DFT results

Compound, Symmetry, System, Functional, Remark, Result, expt.
TiNbRu3Ga, #38, "uniaxially strained by +3% along [001], zero transverse strain", DFT-r2SCAN, -, frequency of the lowest Γ-point optical mode (negative values denote imaginary frequencies) 117.1 cm^-1, -
ZrV5Sn2, P-4m2, -, PET-OMat-S (machine-learned potential), without LO-TO splitting, maximum zone-center phonon frequency (no LO-TO splitting) 281 cm^-1, -
Sb3AsN4O4, #1, -, DFT-HSE06, -, formation energy from the elements -0.04 eV/atom, -
pyrite-type MgO2, -, -, DFT-r2SCAN, -, calculated minimum direct band gap 4.711 eV, "MgO2 (Pa-3): optical gap = 4.41 eV (nanostructure, UV-Vis absorption)"
HfMo4Se10, #164, using the HfSn4Se10 cell parameters, TASK, -, magnetization M 0.53 μ_B/atom, -
Pb2SbBr, #166, -, DFT-r2SCAN, -, density ρ 7.552 g/cm^3; mean nearest-neighbour distance 3.184 Å; unit-cell parameter a 4.582 Å; lattice parameter c 22.35 Å; ⟨d⟩ from the Pb site to its 6 NNs 3.239 Å, -
ZrTi2SiO8, #65, -, rigid-ion Morse (force field), -, mean atomic volume 10.5 Å^3/atom, -
CaS2, Immm, -, DFT-PBEsol, without LO-TO splitting, maximum zone-center phonon frequency (no LO-TO splitting) 459 cm^-1, -
CdZn5S5Se, P3m1, -, DFT-PBEsol, -, Debye temperature from elastic constants 308.3 K, -
KRb2Sc3Te6, #8, -, WC, doubtful, direction-averaged hole mass m_h (harmonic mean) 0.328 mₑ, -
HfTi2B6, P6/mmm, -, optB86b-vdW, -, density of states N(E) averaged over approximately E_F ± 0.2 eV 0.139 states/eV per atom, -
ScMnNi4, #216, -, DFT-HSE06, -, mean atomic volume 13.0 Å^3/atom, -
BeCd3S4, #215, +1% (001) biaxial strain, DFT-PBEsol, -, frequency of the lowest Γ-point optical mode (negative values denote imaginary frequencies) 53.94 cm^-1; mean high-frequency relative permittivity 6.148; n_∞ (orientational average) 2.479; extraordinary minus ordinary refractive index -0.015, -
HfO2, Pca21, at 10 GPa, DSH, -, calculated minimum direct band gap 7.227 eV, HfO2 (phase not stated) at ambient pressure: smallest direct gap = 5.9 eV
HfPtS4, #164, -, SevenNet-0+D3(BJ) (machine-learned potential), -, mean atomic volume 19.2 Å^3/atom, -
ZnO, #108, -, DFT-r2SCAN, -, mean atomic volume 13.3 Å^3/atom, "ZnO (P63mc): volume = 11.90 Å³/atom (293 K, diffraction)"
Li5PSe, #123, using the Li5PS cell parameters, SCAN, -, calculated band gap 1.85 eV, -
Ti2CCl2, #164, -, rVV10, -, frequency of the lowest Γ-point optical mode (negative values denote imaginary frequencies) 138.9 cm^-1, -
Cu2SiS2Te, #44, -, DFT-PBEsol, -, electron band mass 0.27 mₑ, -
Sc2SSe2, C2/m, -, DFT-PBEsol, -, transverse acoustic velocity v_T in polycrystalline form 3.004 km s⁻¹; Debye temperature from elastic constants 352.4 K, -
MgSiO3 ilmenite, -, "uniaxially strained by +1.5% along [1-100], zero transverse strain", DFT-PBEsol, -, static k value 10.1, "unstrained MgSiO3 (enstatite, Pbca): static permittivity = 8.23"
TiNbCN, P4/mmm, -, PET-OMAD-S (machine-learned potential), without LO-TO splitting, maximum zone-center phonon frequency (no LO-TO splitting) 608 cm^-1, -
MnRh2Al3, #123, +0.75% (001) biaxial strain, DFT (LDA), -, mean atomic volume 12.7 Å^3/atom, -
In3Al2P2As3, #160, -, DFT-r2SCAN, -, direction-averaged hole mass m_h (harmonic mean) 0.191 mₑ, -